Simulation summary

At the r²SCAN+U level, monoclinic TaScFeO5 in #4 shows a largest local moment of 3.41 Bohr magnetons, a magnetization of 0.00 T and a lowest energy among non-FM spin configurations, referenced to FM of -1 meV per magnetic atom.
According to r²SCAN+rVV10, Nd2Pd3Sb4 in P21/m has a formation energy per atom of -0.91 eV atom⁻¹.
At the r2SCAN meta-GGA level, orthorhombic magnesium metasilicate in #67 shows a magnetic moment of 0.00 μ_B/atom.
At the r2SCAN meta-GGA level, trigonal Ni3CoGe2 in #164 shows a largest local moment of 1.50 Bohr magnetons, a magnetization of 0.00 T, a Fermi-level spin polarization magnitude of 0.00 % and a lowest energy among non-FM spin configurations, referenced to FM of -13 meV per magnetic atom.
At the G0W0@r²SCAN level, HgCrO4 in Cmcm shows a quasi-particle gap from single-shot GW of 2.98 eV.
At the r2SCAN meta-GGA level, Y2CuHfO6 in P21/c shows a largest local moment of 0.69 Bohr magnetons, a magnetization of 0.00 T and a lowest energy among non-FM spin configurations, referenced to FM of -2 meV per magnetic atom.
Experimentally, NaNbO3 (Pbcm) has a volume of 11.89 Å³/atom (diffraction). According to r2SCAN meta-GGA, orthorhombic sodium niobate in #33 has a V/N of 11.8 Å^3/atom.
At the r2SCAN meta-GGA level, cubic Sn4Rh3Ru5Fe4 in #215 shows a largest local moment of 3.42 Bohr magnetons, a magnetization of 0.92 T, a Fermi-level spin polarization magnitude of 11 % and a lowest energy among non-FM spin configurations, referenced to FM of 188.2 meV per magnetic atom.